Computed values

| Formula | Space group | Case | Theory | Result | observed |
|---|---|---|---|---|---|
| Ge₃Sc₂Se₃Te₃ | C2/m, No. 12 | - | DFT (PBE) | density 5.334 g/cm³; mean distance to the nearest neighbour 2.787 Å; lattice constant a 12.77 Å; lattice constant b 5.787 Å; lattice constant c 8.143 Å; β of the conventional cell 106.4 ° | - |
| HfN₄Nb₂Ta | P3m1, No. 156 | P3m1 order with 20% unlike pairs | DFT (PBE) | density 11.38 g/cm³; mean distance to the nearest neighbour 2.215 Å | - |
| HfS₄Zr | R-3m, No. 166 | - | DFT (PBEsol) | density 6.027 g/cm³; mean distance to the nearest neighbour 2.529 Å; lattice constant a 4.685 Å; lattice constant c 17.30 Å; mean distance from the S site to its 4 nearest neighbours 2.678 Å | - |
| FeB-type BMn | - | - | DFT (PBE) | density 6.553 g/cm³; mean distance to the nearest neighbour 1.982 Å; lattice constant a 5.440 Å; lattice constant b 2.980 Å; lattice constant c 4.110 Å; mean distance from the Mn site to its 7 nearest neighbours 2.177 Å | density 6.45 g/cm³ (orthorhombic, 298 K), a = 5.56, b = 2.977, c = 4.145 Å (diffraction, on the paper's own axes) |
| O3-CoNaO₂ | R-3m, No. 166 | - | DFT (PBEsol) | density 5.074 g/cm³; mean distance to the nearest neighbour 2.025 Å; lattice constant a 2.891 Å; lattice constant c 15.45 Å; mean distance from the Co site to its 6 nearest neighbours 1.926 Å | a = 2.886, c = 15.587 Å (O3-type layered, 300 K, hexagonal setting, synchrotron powder XRD) |
| NbMo7 | Im-3m | - | DFT (PBE) | density 9.924 g/cm³; mean distance to the nearest neighbour 2.749 Å; lattice constant a 6.348 Å; mean distance from the Mo site to its 8 nearest neighbours 2.749 Å | - |
| CdTaSb2 | P3m1 | - | DFT (PBE) | density 7.169 g/cm³; mean distance to the nearest neighbour 2.801 Å; lattice constant a 4.470 Å; lattice constant c 7.187 Å; mean distance from the Ta site to its 4 nearest neighbours 2.811 Å | - |
| Ag | Cmcm, No. 63 | - | DFT (PBEsol) | density 10.27 g/cm³; mean distance to the nearest neighbour 2.759 Å; lattice constant a 2.759 Å; lattice constant b 8.989 Å; lattice constant c 2.813 Å; shortest distance from Ag to another atom 2.759 Å | Ag (phase not stated): density 10.5 g/cm³ (293 K, cubic) |
| C₂Na₂Pt | P-3m1, No. 164 | - | DFT (PBEsol) | density 4.848 g/cm³; mean distance to the nearest neighbour 1.962 Å; lattice constant a 4.504 Å; lattice constant c 5.170 Å; mean distance from the Na site to its 3 nearest neighbours 2.657 Å | a = 4.503, c = 5.205 Å (powder) |
| O₃RuSr | Cmcm, No. 63 | - | DFT (LDA) | density 6.799 g/cm³; mean distance to the nearest neighbour 2.072 Å; lattice constant a 3.187 Å; lattice constant b 9.882 Å; lattice constant c 7.343 Å; shortest distance from Ru to another atom 1.922 Å | O3RuSr (orthorhombic perovskite, Pnma): density 6518 kg/m³ |
| AlLuO₆ScY | R3, No. 146 | - | DFT (r2SCAN) | density 5.969 g/cm³; mean distance to the nearest neighbour 2.018 Å; lattice constant a 5.413 Å; lattice constant c 14.20 Å; mean distance from the Y site to its 6 nearest neighbours 2.270 Å | - |
| AsFNNa | R3m, No. 160 | - | DFT (r2SCAN) | density 4.216 g/cm³; mean distance to the nearest neighbour 2.082 Å; lattice constant a 3.108 Å; lattice constant c 18.50 Å; mean distance from the F site to its 6 nearest neighbours 2.444 Å | - |
| BiTi₃ | P6₃/mmc, No. 194 | - | DFT (PBEsol) | density 8.123 g/cm³; mean distance to the nearest neighbour 2.851 Å; lattice constant a 5.911 Å; lattice constant c 4.764 Å; mean distance from the Bi site to its 12 nearest neighbours 2.967 Å | - |
| C₃Si₂Ta | P3m1, No. 156 | - | DFT (PBEsol) | density 6.511 g/cm³; mean distance to the nearest neighbour 1.933 Å; lattice constant a 3.161 Å; lattice constant c 8.052 Å; mean distance from the Ta site to its 4 nearest neighbours 2.067 Å | - |
| Se₃Te | Fmmm, No. 69 | - | DFT (r2SCAN) | density 5.998 g/cm³; mean distance to the nearest neighbour 2.815 Å; lattice constant a 5.638 Å; lattice constant b 11.49 Å; lattice constant c 12.47 Å | - |
| GeTi₂ | R-3m, No. 166 | - | DFT (PBE) | density 5.081 g/cm³; mean distance to the nearest neighbour 2.526 Å; lattice constant a 3.622 Å; lattice constant c 14.53 Å; mean distance from the Ge site to its 6 nearest neighbours 2.526 Å | - |